1. Mg2ScGa3O8 [Cm], -1.5% biaxial strain in the (001) plane: PBE atomic volume 11 Å³/atom
2. PbNbO3 [Pm-3m, #221]: LDA atomic volume 13 Å³/atom
3. In2GeSiO7 [Cm], -2% uniaxial strain along [100]: PET-OMAD-S (machine-learned potential) atomic volume 12 Å³/atom
4. perovskite potassium metatantalate, -0.8% equibiaxial strain in (001): PBE atomic volume 13 Å³/atom [lab value: unstrained KTaO3 (Pm-3m): volume = 12.69 Å³/atom (298 K, diffraction)]